Computed values

crystal	space group	system	theory	remark	computed bandgap energy [eV]	experimental value
TaPt8	I4/mmm	+1.6% uniaxial strain along [100], other dimensions held	r2SCAN+D3(BJ)-ATM	-	0.00	-
La2YO3	P-3m1, #164	+2.4% biaxial strain in the (0001) plane, other dimensions held	r²SCAN	-	0.00	-
Mg3Zn3SiO8	C2/m, #12	-	DD-RSH-CAM	-	6.22	-
LiMgSeCl	R3m, #160	-	rSCAN	-	3.68	-
Sn3Si2Ge	Imm2, #44	-1.5% biaxial strain in the (001) plane, other dimensions held	PBE0-1/3	doubtful: the step to a band edge, which was taken from another method's bands, may not hold here	1.86	-
Ti3Ge	Pm-3n, #223	-	revTPSS	-	0.00	-
YZn3Ru2	Cmmm	on the lattice of YZn3Co2	r²SCAN	-	0.00	-
monoclinic yttrium orthoniobate	-	-	RS-DDH	-	5.79	band gap = 4.1 eV (powder, absorption edge and luminescence excitation)